Calculated properties

Ta-Nb-Mo compound Ta₃Nb₄Mo (Im3̄m) / PET-OMat-S (machine-learned potential) / average volume per atom 17.9 Å³ per atom
InCuBi (F-43m) / PET-OMat-S (machine-learned potential) / average volume per atom 24.5 Å³ per atom
HgZn₃STe₃ (Amm2) / Stillinger-Weber (force field) / average volume per atom 27.4 Å³ per atom
Ge₃Si₃N₈ (Cc) / MS1 / average volume per atom 11.4 Å³ per atom
zirconium niobium titanium germanide Zr₃NbTi₂Ge₄ (Amm2) / r²SCAN / average volume per atom 17.9 Å³ per atom
silicon dioxide (P2₁/c) / Tersoff (force field) / average volume per atom 15.0 Å³ per atom; vs experiment: SiO2 (P3221): volume = 12.56 Å³/atom (diffraction)
iridium diboride (Pmmn) / GGA-PBEsol / average volume per atom 9.4 Å³ per atom
Sr2GeO4 (P21/c) / GGA-PBEsol / average volume per atom 14.7 Å³ per atom
YScNi2Zn (Imm2) / r²SCAN / average volume per atom 17.0 Å³ per atom
cesium aluminum telluride CsAlTe₂ (C2/c) / r²SCAN / average volume per atom 42.1 Å³ per atom
magnesium copper phosphide MgCuP (P6₃mc) / HSE / average volume per atom 15.1 Å³ per atom
Fe-Co-Al compound Fe₂Co₂Al (R3̄m) / DFT-LDA / average volume per atom 10.8 Å³ per atom
Nb6Ta3Mo2Ti (Immm) / r²SCAN / average volume per atom 17.5 Å³ per atom
Au-Zn compound Au₅Zn₂ (C2/c) / GGA-PBEsol / average volume per atom 16.1 Å³ per atom
aluminum gallium lead bromide AlGaPbBr₆ (R3) / rev-vdW-DF2 / average volume per atom 33.4 Å³ per atom
rubidium potassium silver carbide Rb₂KAg₃C₆ (C2/m) / TM / average volume per atom 25.0 Å³ per atom